{"compound": "matlockite (PbFCl)", "space_group": "P4/nmm", "expt.": "optical gap = 4.59 eV (single crystal, transmission edge)", "method": "r2SCAN+rVV10", "theoretical minimum direct energy gap [eV]": 3.922}